Calculated properties

Crystal & Symmetry & Theory & Volume [Å³ per atom] & lab value \\
\hline
Mn2RuCu intermetallic & P4/mmm, #123 & r²SCAN & 13.2 & - \\
ScAl2Te4 (scandium aluminum telluride) & P63mc, #186 & rev-vdW-DF2 & 30.8 & - \\
ScPt5Ga2 & P4/mmm & r²SCAN & 15.2 & - \\
PbAs2O6 & C2/c, #15 & r²SCAN & 16.0 & - \\
KLa4Ti12Bi18 intermetallic & Fmm2, #42 & r2SCAN+rVV10 & 26.4 & - \\
Lu2(CN2)3 & C2/m & r²SCAN & 12.0 & Lu2(CN2)3 (R32): volume 15.16 Å³/atom (293 K, diffraction) \\
Cd2RuCl6 (cadmium ruthenium chloride) & Pnnm, #58 & r2SCAN+rVV10 & 22.2 & - \\
Ac2C2N & I41/amd & r2SCAN+rVV10 & 19.8 & - \\
Co16Al14SiB & Cm, #8 & GGA-PBEsol & 10.9 & - \\
Th6Pt4Sn3 intermetallic & I4/mcm, #140 & r²SCAN & 26.1 & - \\
PdHf7O16 (palladium hafnium oxide) & C2/c, #15 & r²SCAN & 12.0 & - \\
SrB2Se4 & Cccm, #66 & r²SCAN & 22.8 & - \\
EuLu6ZrMo12O48 & P1, #1 & r²SCAN & 20.0 & - \\
LiCu2O4 (lithium copper oxide) & Fd-3m, #227 & r²SCAN & 9.7 & - \\
Ti2V2Mo6ZnGe3C8 & Aem2, #39 & r²SCAN & 11.7 & - \\
AgIr(SO4)2 & C2/m, #12 & r²SCAN & 12.6 & - \\
Ag8Al7TcF32 (silver aluminum technetium fluoride) & P-1, #2 & r²SCAN & 12.6 & - \\
Hf2ZrGe3Sb2Te & Pnma, #62 & r2SCAN+rVV10 & 21.0 & - \\
Ba2PdGeSi2 & P21, #4 & r2SCAN+rVV10 & 25.6 & - \\
Ag2Co2Te5Se & Pmmn, #59 & r²SCAN & 24.3 & - \\
monoclinic Ni4B3 & - & r²SCAN & 8.3 & volume 8.52 Å³/atom (diffraction) \\
Sb2Te3 & C2/m, #12 & r2SCAN+D4 & 34.3 & Sb2Te3 (R-3m): volume 31.97 Å³/atom (302 K, diffraction) \\
CuTaS3 (copper tantalum sulfide) & P-1, #2 & r²SCAN & 19.2 & CuTaS3 (Pnma): volume 19.80 Å³/atom (diffraction) \\
Ca7Mg2Te4Se5 & R-3m, #166 & r²SCAN & 28.9 & - \\
Fe4Pt5B & P1 & r²SCAN & 13.5 & - \\
Zr7Sn2N6 & P-3m1 & r²SCAN & 14.8 & - \\
Pd3Zn10 intermetallic & I-42m, #121 & r²SCAN & 14.2 & - \\
Ti5Os2O2 (titanium osmium oxide) & I4/mmm, #139 & r²SCAN & 12.7 & - \\
In3AsSe3 & R3m & r2SCAN+rVV10 & 28.5 & - \\
Mg2HfO4 (magnesium hafnium oxide) & P4122, #91 & r2SCAN+rVV10 & 11.6 & - \\
FeCo3Al4 intermetallic & Im-3m, #229 & r²SCAN & 11.3 & - \\
Hf3PbB5 (hafnium lead boride) & R-3m, #166 & r²SCAN & 12.6 & - \\